Calculated properties

Within DFT-r2SCAN, AsHf6Sn2 in P-62m is found to have a colour CIELAB (L*) of 81, a colour CIELAB (a*) of -7, a colour CIELAB (b*) of 13 and a colour CIELAB (C*) of 15.

Within DFT-r2SCAN, AlF6KLiRb in R-3m is found to have a mean Bader charge (Rb) of 0.91 e, a mean Bader charge (K) of 0.90 e, a mean Bader charge (Li) of 0.92 e, a mean Bader charge (Al) of 2.63 e and a mean Bader charge (F) of -0.89 e.

CuHf2Si2 in C2/m was studied in DFT-r2SCAN, where its electrons per atom (filled shells, Hf 5d) equals 3.3, its band centre from the Fermi level (filled shells, Hf 5d) equals -2.53 eV, its electrons per atom (filled shells, Cu 3d) equals 9.6, its band centre from the Fermi level (filled shells, Cu 3d) equals -4.25 eV, its electrons per atom (filled shells, Si 3p) equals 3.1 and its band centre from the Fermi level (filled shells, Si 3p) equals -3.88 eV.

Within DFT-r2SCAN, AuCa2Zn3 in Fmmm is found to have an absorption of a small sphere in water (400 to 700 nm) of 26 μm²/μm³ and an absorption of a small sphere in water (700 to 1350 nm) of 3.9 μm²/μm³.

FMn3O5 in P-1 was studied in r2SCAN+U, where its magnetic moment equals 1.11 μB per atom.

MgSi2 in R-3m was studied in DFT-r2SCAN, where its volume equals 19.2 Å³ per atom.

Within DFT-r2SCAN, CoMn2 in Cmcm is found to have an electrons per atom (filled shells, Mn 3d) of 5.7, a band centre from the Fermi level (filled shells, Mn 3d) of -2.77 eV, an electrons per atom (filled shells, Co 3d) of 7.9 and a band centre from the Fermi level (filled shells, Co 3d) of -1.99 eV.

Within r2SCAN+rVV10, CuI2Cl in P21/m is found to have a calculated least direct gap of 0.91 eV and a calculated band gap with spin-orbit coupling of 0.61 eV.

Within DFT-r2SCAN, Al4NiSr in Pmma is found to have a plasma frequency of 3.29 eV, a rms Fermi velocity of 5.29 ×10⁵ m/s, a resistivity times mean free path of 27.4 ×10⁻¹⁶ Ω m², a lowest plasma frequency of 2.96 eV, a highest plasma frequency of 3.54 eV and a resistivity times mean free path along best axis of 24.7 ×10⁻¹⁶ Ω m².

Within r2SCAN + SOC, Y3MnGa12 in P4/mmm is found to have a spin magnetisation of 0.15 T.

Within r2SCAN+rVV10, Ag2CdCl6Cs2 in R-3m is found to have a field gradient Vzz (Cs) of 1.12 ×10²¹ V/m², a field gradient's asymmetry (Cs) of 0.00, a quadrupole coupling size (Cs) of 0.093 MHz, a highest NQR line (Cs) of 0.020 MHz, a field gradient Vzz (Ag) of 19.1 ×10²¹ V/m² and a field gradient's asymmetry (Ag) of 0.00.

Within DFT-r2SCAN, Pu2Al3Ge in R-3m is found to have a magnetic moment of 0.00 μB per atom.

Within DFT-r2SCAN, AuInLu in P-62m is found to have a states at Fermi level with spin-orbit coupling of 0.29 per eV per atom.

H3KNa2 in P-3m1 was studied in r2SCAN shifted to the HSE06 gap, where its refractive index at long wavelengths equals 1.64, its electronic permittivity equals 2.68, its refractive index at 589 nm equals 1.69, its birefringence at long wavelengths equals 0.003, its birefringence at 589 nm equals 0.005 and its Abbe number equals 19.

Within DFT-r2SCAN, Ba4Zn3Ga in Pmm2 is found to have an interband ε2 (0.5 eV) of 39, an interband ε2 (0.75 eV) of 31, an interband ε2 (1 eV) of 20, an interband ε2 (1.25 eV) of 21, an interband ε2 (1.5 eV) of 22 and an interband ε2 (2 eV) of 15.

Within r2SCAN+rVV10, C2H7O2N3 in P-1 is found to have an energy above hull of 371 meV/atom, a cohesive energy of 3.95 eV/atom and a density of 1.65 g/cm³.

AlGe2La3 in Pnma was studied in DFT-r2SCAN, where its electrons per atom (filled shells, Ge 4s) equals 1.3, its band centre from the Fermi level (filled shells, Ge 4s) equals -8.31 eV, its electrons per atom (filled shells, Ge 4p) equals 3.0 and its band centre from the Fermi level (filled shells, Ge 4p) equals -2.05 eV.

Within r2SCAN+rVV10, Cl6HfKLi in P-31c is found to have a cohesive energy with spin-orbit coupling of 4.07 eV/atom.

BaCu2F6 in P2_1/m was studied in DFT-r2SCAN, where its bulk modulus equals 50 GPa.

When C4H6N4O4 (P-1) is measured, the volume is 9.98 Å³/atom (293 K, diffraction). Within r2SCAN+rVV10, C4H6N4O4 in P-1 is found to have a volume of 8.5 Å³ per atom.

Ca3PtSi3 in C2/m was studied in DFT-r2SCAN, where its formation energy equals -0.79 eV per atom.

Within DFT-r2SCAN, F2KNO in Pnma is found to have a mean Bader basin volume (K) of 19.3 Å³, a mean Bader basin volume (N) of 9.6 Å³, a mean Bader basin volume (O) of 15.8 Å³ and a mean Bader basin volume (F) of 16.7 Å³.

CuMoRh2 in Pmmn was studied in DFT-r2SCAN, where its mean Bader charge (Mo) equals 0.97 e, its mean Bader charge (Rh) equals -0.49 e and its mean Bader charge (Cu) equals 0.00 e.

Within DFT-r2SCAN, Sc3Pd4In2 in P-3m1 is found to have a states at the Fermi level per eV per atom of its element (Sc 3d) of 0.86, a states at the Fermi level per eV per atom of its element (Pd 4d) of 0.27, a states at the Fermi level per eV per atom of its element (In 5s) of 0.032 and a states at the Fermi level per eV per atom of its element (In 5p) of 0.63.